Simulation summary

r²SCAN predicts that orthorhombic WTaC2 in Pmm2, No. 25 has a calculated band gap of 0.00 eV.
GW (G₀W₀@PBEsol) predicts that O3-NaScO2 (at a pressure of 8 GPa) has a calculated band gap of 6.51 eV.
GFN1-xTB (tight binding) gives AlB3N4 in P-4m2 (-2.25% biaxial strain in the (100) plane) a calculated band gap of 2.43 eV.
B3LYP gives tetragonal B2NP in P-4m2, No. 115 a calculated band gap of 2.25 eV.
In the lab, AgInO2 (R-3m) at ambient pressure shows an optical gap of 1.9 eV (optical onset). HSE06@PBE predicts that 3R-AgInO2 (at a pressure of 5 GPa) has a calculated band gap of 1.60 eV.
LDA (VWN) predicts that La2C in R-3m has a calculated band gap of 0.00 eV.
PBE0@PBE gives rhombohedral MgGeO2 in R-3m, No. 166 a calculated band gap of 2.50 eV.
HSE gives trigonal In2GaN3 in P-3m1, No. 164 a calculated band gap of 1.59 eV.
B3PW91 predicts that hexagonal-diamond Ge in P6_3/mmc, No. 194 (starting from the lonsdaleite prototype) has a calculated band gap of 0.75 eV.
GGA-PBEsol gives tetragonal TiTaGe2 in P4/mmm, No. 123 a calculated band gap of 0.00 eV.
PBEsol+D3(BJ) predicts that trigonal ordered Ga0.5Al0.5As in P3m1, No. 156 (at a pressure of 8 GPa) has a calculated band gap of 1.04 eV.
In experiments on RuS2 (Pa-3), the band gap is 1.4 eV (laurite, approximate value). GGA-PBE predicts that pyrite-type RuS2 has a calculated band gap of 0.58 eV.
As measured, unstrained SiC (2H, P63mc) has a band gap of 3.2 eV. GGA-PBEsol predicts that 2H-SiC in P63mc (+1.2% uniaxial strain along [0001]) has a calculated band gap of 2.04 eV.
As measured, CdSe (P63mc) has a band gap of 1.8 eV (295 K). HSEsol predicts that hexagonal CdSe has a calculated band gap of 1.42 eV.
Experiment gives AlP (F-43m) a band gap of 2.45 eV (300 K, indirect absorption edge). rSCAN predicts that wurtzite AlP has a calculated band gap of 2.29 eV.
GGA-PBE predicts that rhombohedral Hf2CN in R3m, No. 160 has a calculated band gap of 0.00 eV.
Experiment gives BaS (Fm-3m) at ambient pressure a band gap of 4.0 eV. PBEsol0 gives rocksalt BaS (at a pressure of 3 GPa) a calculated band gap of 3.58 eV.
When unstrained ZnS (β, F-43m) is measured, the band gap is 3.6 eV (0 K). HSE gives zinc-blende ZnS in F-43m (+1.5% biaxial strain in the (001) plane) a calculated band gap of 3.36 eV.
GGA-PBEsol gives trigonal InAlPAs in P3m1, No. 156 (biaxially strained by -0.75% in the (0001) plane) a calculated band gap of 1.17 eV.
In experiments on BN (P-6m2), the optical gap is 6.04 eV (deep-UV cryogenic micro-photoluminescence of the exciton). GW (G₀W₀@PBE) predicts that hexagonal BN in P-6m2, No. 187 has a calculated band gap of 5.95 eV.
As measured, unstrained PbSe (rocksalt, Fm-3m) has a band gap of 0.26 eV (direct). GGA-PBE gives rocksalt PbSe in Fm-3m, No. 225 (under biaxial strain of -1.5% in the (111) plane, other dimensions fixed) a calculated band gap of 0.26 eV.
When NaInO2 (R-3m) is measured, the optical gap is 3.85 eV (from a Tauc plot, at an unstated temperature, by diffuse reflectance, on a powder). GGA-PBE predicts that hexagonal NaInO2 in P6_3/mmc, No. 194 (using the CuInO2 cell parameters) has a calculated band gap of 1.01 eV.
GW (G₀W₀@PBEsol) gives InGa3P4 in P-4m2 a calculated band gap of 1.97 eV.
GGA-PBEsol predicts that L12 Ni3Ge (+2.4% [111] uniaxial strain) has a calculated band gap of 0.00 eV.
HSE06@PBE gives trigonal CaBe2As2 in P-3m1, No. 164 a calculated band gap of 1.35 eV.
When unstrained MgO (rocksalt, Fm-3m) is measured, the band gap is 7.77 eV (300 K). HSE06@PBE gives MgO (-1.6% [001] uniaxial strain) a calculated band gap of 6.58 eV.
As measured, Ga0.5In0.5N (alloy, wurtzite, P63mc) has a band gap of 1.75 eV (film, 295 K, optical absorption). GGA-PBEsol predicts that tetragonal ordered Ga0.5In0.5N in P-4m2, No. 115 has a calculated band gap of 0.32 eV.
When ZrS (NaCl type, Fm-3m) is measured, the band gap is 0 eV (a metal, no gap). GGA-PBE gives ZrS in P4/nmm a calculated band gap of 0.00 eV.
HSE06@PBE gives cubic Cs2LiBiCl6 in Fm-3m, No. 225 a calculated band gap of 4.51 eV.
GW (G₀W₀@PBEsol) predicts that cubic NaPF6 in Fm-3m, No. 225 (biaxially strained by +4.5% in the (001) plane) has a calculated band gap of 12.33 eV.
optB88-vdW gives B2 YMg a calculated band gap of 0.00 eV.
GGA-PBE gives rhombohedral HfZr2B6 in R-3m, No. 166 a calculated band gap of 0.00 eV.